First-principles data

* YMgHf2N4 (Imma), (110) face: r2SCAN work function 1.71 eV
* YB12 (Fm-3m), (331) face: r2SCAN work function 3.90 eV; vs measured: YB12 (Fm-3m): work function 4.6 eV
* KBaAu4 (P6/mmm), (10-12) face: r2SCAN work function 3.20 eV
* Sr2Al (C2/m), (201) face: r2SCAN work function 2.35 eV
* HfZrCu (C2/m), (100) face: r2SCAN work function 4.18 eV
* HoScHg (Pnma), (100) face: PBEsol work function 2.82 eV
* Sc2B2S (P-6m2), (11-24) face: r2SCAN work function 3.42 eV
* Ti3ON (R-3), (10-11) surface: r2SCAN work function 2.88 eV
* rock salt InP, (110) face: r2SCAN work function 4.56 eV; vs measured: InP (F-43m): work function 4.65 eV ((110) face)
* MoNiB2 (Pnma), (001) face, no spin: r2SCAN work function 4.95 eV
* Ta2Ru4ZnSn (P4/mmm), (113) face: r2SCAN work function 4.33 eV
* CuPd3O4 (Cmmm), (021) face: r2SCAN+rVV10 work function 5.22 eV